Calculated properties

Crystal, Space group, System, experimental value, Theory, Remark, Result
NaIrSe2, R-3m, -, -, HSE06, -, theoretical direct band gap 1.928 eV
AuB, P3̄m1, -, -, LDA, doubtful: it includes the strain energy of another functional's geometry, formation energy from the elements 0.5 eV/atom
SnPbGe4S2Te4, Cm, -1.5% biaxial strain in the (001) plane, -, HSE06, -, cell volume per atom 27 Å^3/atom
NiPSe, Pmn2₁, -, -, PBEsol, without LO-TO splitting, ω_max(Γ) 366 cm-1
Hf3ZrMo6Cr2, R3m, -, -, r2SCAN, -, formation energy from the elements -0.1 eV/atom
GaIn₂NaI₄, P2/m, -, -, MACE-MPA-0 (machine-learned potential), -, formation energy from the elements -0.8 eV/atom
Al₃InAs₂Sb₂, R3m, -, -, LDA, -, frequency of the lowest Γ-point optical mode (negative values denote imaginary frequencies) 40.37 cm-1
In₄SnTe₇, P3̄m1, -, -, r2SCAN+rVV10, -, frequency of the lowest Γ-point optical mode (negative values denote imaginary frequencies) -43.17 cm-1
ε-InSe, -, +2.4% (0001) biaxial strain, "unstrained InSe (P-6m2): band gap 1.31 eV (4 K, near-band-edge photoluminescence peak)", HSE06+D3(BJ), -, theoretical band gap 0.7 eV
ZnO, P3m1, -2.4% (0001) biaxial strain, "unstrained ZnO (P63mc): volume 11.90 Å³/atom (293 K, diffraction)", HSE06, -, cell volume per atom 12 Å^3/atom
GaLiC, F4̄3m, -, -, r2SCAN, -, hole effective mass (harmonic mean over directions) 0.277 m₀
Al₂InPAs₂, P3m1, -, -, r2SCAN, -, frequency of the lowest Γ-point optical mode (negative values denote imaginary frequencies) 53.15 cm-1; directionally averaged lattice thermal conductivity κL at 300 K 22.14 W/(m K); phonon thermal conductivity κph in the plane normal to c at 300 K 26.02 W/(m K); c-axis component of the lattice thermal conductivity tensor at 300 K 14.37 W/(m K); average κL at 300 K (isotopically pure) 22.16 W/(m K)
Mg₂GeO₄, Imma, -, "Mg2GeO4 (spinel, Fd-3m): optical gap 5.1 eV (film, spectroscopic ellipsometry)", SCAN0, -, theoretical direct band gap 5.927 eV
Al₂CuLiS₄, I4̄, -, -, evGW@r2SCAN, -, theoretical direct band gap 3.959 eV
ZrSSe, P2₁/m, -, -, r2SCAN+D3(BJ), -, formation energy from the elements -1.7 eV/atom
SnZrHfSe₆, P312, -, -, optB88-vdW, -, cell volume per atom 27 Å^3/atom